AgAl2Cl7 [Cc] was studied in HSE, where its calculated E_gap equals 5.46 eV.

BaMg2Pb2 [P4/nmm] was studied in GGA-PBE, where its shear modulus equals 17 GPa and its Young's modulus equals 43 GPa.

Within GGA-PBE, Ce2Y3Sb3 [P4/mmm] is found to have an E_form of -0.94 eV per atom.

YCI [C2/m] was studied in GGA-PBE, where its volumetric mass density equals 4.63 g/cm^3, its formation energy with respect to competing phases equals -23 meV/atom, its crystal binding energy relative to isolated atoms equals 5.34 eV per atom and its density of states at the Fermi level equals 0.31 per eV per atom.

CaMnSb2 [P4/nmm] was studied in r²SCAN, where its volumetric mass density equals 5.38 g/cm^3, its crystal binding energy relative to isolated atoms equals 3.30 eV per atom and its density of states at the Fermi level equals 0.165 per eV per atom. In the lab, CaMnSb2 (SrZnSb2 type, Pnma) shows a density of 5.43 g/cm³ (single crystal, X-ray density, X-ray diffraction).

CoCl2 [I4_1/amd] was studied in HSE, where its calculated E_gap equals 3.60 eV. Experimentally, CoCl2 (R-3m) has an optical gap of 3.35 eV (single crystal, charge-transfer absorption edge).

MgFe2As2 [P2/c] was studied in r²SCAN, where its volumetric mass density equals 5.34 g/cm^3, its crystal binding energy relative to isolated atoms equals 3.60 eV per atom and its density of states at the Fermi level equals 0.292 per eV per atom.

LiMn2Ti3O8 [C2/m] was studied in r2SCAN+U, where its largest site-resolved magnetic moment equals 3.98 μ_B, its saturation magnetization equals 0.00 T and its energy gain of the FM state over the most stable alternative spin configuration equals -14 meV per magnetic atom.